When C2H8N2 in P21/c, No. 14 is calculated with HSE06+D3, the m_e* is 0.65 m₀.
We ran GGA-PBEsol on Cs2F6Si in Fm-3m, No. 225 (on the lattice of Cs2RuF6) and found that its m_e* is 0.51 m₀.
When Ni3Sn-type InNi3 (-2.4% uniaxial strain along [0001], other dimensions held) is calculated with HSEsol, the magnetization M is 0.39 μB per atom.
When TiPd2Ag4 in C2/m is calculated with PET-OMat-S (machine-learned potential), the volume per atom is 16.7 Å^3/atom.
When YCu2Al3 in P6/mmm is calculated with PET-OMat-S (machine-learned potential) (remark: without LO-TO splitting), the ω_max(Γ) is 437 cm-1.
We ran GGA-PBEsol on Lu4ZrAg5 in P4/mmm and found that its volume per atom is 21.1 Å^3/atom.
When NbPt2SSe5 in P3m1, No. 156 is calculated with rev-vdW-DF2+SOC, the electronic density of states near the Fermi level (within about 0.2 eV) is 0.404 states/eV per atom.
We ran HSE on BeCdSe3Zn in Imm2, No. 44 (-1.2% uniaxial strain along [010]) and found that its a-axis lattice constant is 3.952 angstrom, its lattice parameter b is 3.904 angstrom, its unit-cell parameter c is 17.55 angstrom, its ρ is 5.198 g/cm³, its average nearest-neighbor distance ⟨d_NN⟩ is 2.397 angstrom and its minimum distance from Be to its nearest neighbors is 2.290 angstrom.
We ran r²SCAN on Sr5Ag in P4/mmm and found that its a-axis lattice constant is 4.089 angstrom, its unit-cell parameter c is 16.69 angstrom, its ρ is 3.248 g/cm³, its average nearest-neighbor distance ⟨d_NN⟩ is 3.761 angstrom, its minimum distance from Sr to its nearest neighbors is 3.432 angstrom and its longest Sr–neighbour distance in the first coordination sphere is 4.360 angstrom.
We ran r²SCAN on Ca3Ir2O6 in R-3c, No. 167 (on the lattice of Ca3Co2O6) and found that its largest on-site spin moment is 0.000 μB.
We ran GGA-PBEsol on Sr4PdAu3 in Pmm2 (+1.5% uniaxial strain along [001]) and found that its strain energy per atom is 0.921 meV atom⁻¹ and its uniaxial normal stress (compression negative) is 0.738 GPa.
We ran r2SCAN-L on CoGePdSi3 in R3m, No. 160 and found that its volume per atom is 14.9 Å^3/atom.
We ran GGA-PBEsol on cubic inverse perovskite OSiSr3 and found that its bulk modulus B is 53 GPa.
When Na2O6SeZr in R-3, No. 148 is calculated with DFT-LDA, the computed smallest direct gap is 2.077 eV.
When ClGaS in Amm2, No. 38 (+0.75% biaxial strain in the (001) plane) is calculated with SCAN+rVV10, the m_e* is 0.31 m₀.
We ran MACE-MPA-0 (machine-learned potential) on Ag5Ni3 in P2/m, No. 10 (remark: without LO-TO splitting) and found that its ω_max(Γ) is 225 cm-1.
We ran PBEsol+D3(BJ) on CBrN in Pmmn (-0.8% biaxial strain in the (010) plane) and found that its computed smallest direct gap is 5.537 eV.
We ran PBEsol+SOC on LuAgOSe in P4/nmm and found that its m_e* is 0.15 m₀.
We ran GGA-PBEsol on HoAl2 in Fd-3m (+2.4% uniaxial strain along [001]) (remark: not the ground state; doubtful: the cells may differ in a second way, such as a distortion that only some of them made, so their differences needn't come from the stated change) and found that its magnetization M is 1.23 μB per atom. Measurements on unstrained HoAl2 (Fd-3m) find a saturation moment per atom of 2.973 μB (single crystal, 4 K, SQUID magnetometry).
We ran SevenNet-l3i5 (machine-learned potential) on Co8Fe in I4/mmm, No. 139 and found that its lowest zone-centre optic mode frequency (negative when imaginary) is 145.9 cm-1.
We ran HSEsol on In3Se in R-3m, No. 166 and found that its volume per atom is 25.6 Å^3/atom.
We ran r²SCAN on Mo2Si4TaTi in Pmm2, No. 25 (-1.2% biaxial strain in the (100) plane) (remark: doubtful) and found that its electronic density of states near the Fermi level (within about 0.2 eV) is 0.407 states/eV per atom and its strain energy per atom is 4.696 meV atom⁻¹.
When PbCdSnS3 in P3m1 is calculated with HSE, the ΔH_f is -0.51 eV/atom.
When Sn2Ti in Fddd, No. 70 is calculated with GGA-PBEsol, the bulk modulus B is 81 GPa.